tetragonal Cs2SnCl4Br2 (#139), neutral native Cs interstitial (Cs_i), supercell size: 36 atoms by DFT (PBEsol) → calculated max. energy gap near EF 2.292 eV, calculated E_gap (HOMO-LUMO) 0.000 eV
tetragonal K5CoSeO2 (#123), neutral Co vacancy (VCo), supercell size: 36 atoms by r²SCAN50 (remark: doubtful) → calculated max. energy gap near EF 2.747 eV
triclinic SnGe5SeTe5 (#1), Sb-on-Sn substitution (SbSn), sublattice concentration 1/4 by r2SCAN meta-GGA → calculated max. energy gap near EF 0.546 eV, calculated E_gap (HOMO-LUMO) 0.000 eV
rhombohedral MnZnTi2O6 (manganese zinc titanium oxide) (#146) by HSEsol → calculated max. energy gap near EF 3.127 eV, calculated E_gap (HOMO-LUMO) 3.127 eV, maximum local spin moment 4.527 μB
orthorhombic SrV3O7 (strontium vanadium oxide) (#59), Fe-on-vanadium substitution (Fe_V) (10-fold site), sublattice concentration 1/12 by HSE06 hybrid DFT (remark: doubtful) → calculated max. energy gap near EF 2.041 eV
rhombohedral lanthanum gallate by DSH → calculated max. energy gap near EF 6.492 eV, calculated E_gap (HOMO-LUMO) 6.492 eV; vs experiment: LaGaO3 (Pnma): band gap 4.4 eV
rhombohedral CaZrN2 (calcium zirconium nitride) (#166) by r2SCAN meta-GGA → calculated max. energy gap near EF 0.829 eV, calculated E_gap (HOMO-LUMO) 0.829 eV
tetragonal Rb2PoBr6 (#87), Se-on-Br substitution (SeBr) (3-fold site), sublattice concentration 1/24 by DD-PBE0 → calculated max. energy gap near EF 2.939 eV, calculated E_gap (HOMO-LUMO) 2.939 eV, total spin magnetic moment of the cell 1 μB, maximum local spin moment 0.556 μB